CdZnC4N4S4 (I-4) (-2.4% biaxial strain in the (001) plane) was studied in PBE, where its calculated E_g (direct) equals 3.858 eV.
CuCdZn2O4 (Pm) was studied in MACE-MPA-0 (machine-learned potential), where its Hill shear modulus equals 21.35 GPa and its VRH Young's modulus equals 57.31 GPa.
Within PBE+D3(BJ), WMoSe2Te2 (P3m1) (+2.25% biaxial strain in the (0001) plane) is found to have an atomic volume of 22.6 Å³ per atom.
InGa2Al3N6 (P31m) was studied in MACE-MPA-0 (machine-learned potential), where its heat of formation equals -0.87 eV per atom.
Within LDA, protoenstatite (magnesium metasilicate) (+2.4% biaxial strain in the (001) plane, other dimensions held) is found to have a conduction-band effective mass of 0.43 mₑ.
tetragonal K1 Nb1 O2 S1 (No. 99) (+3% biaxial strain in the (001) plane) was studied in PBE, where its strain along the (001) plane normal equals -4.102 %.
Within optB88-vdW, tetragonal lanthanum tantalate (No. 119) (-0.5% uniaxial strain along [110]) is found to have an atomic volume of 16.5 Å³ per atom. As measured, unstrained LaTaO4 (Cmc21) has a volume of 13.70 Å³/atom (diffraction).
Within PBE+D3(BJ), InTe (P-6m2) is found to have a total-energy difference E − E_C2/m of 3.26 meV per atom.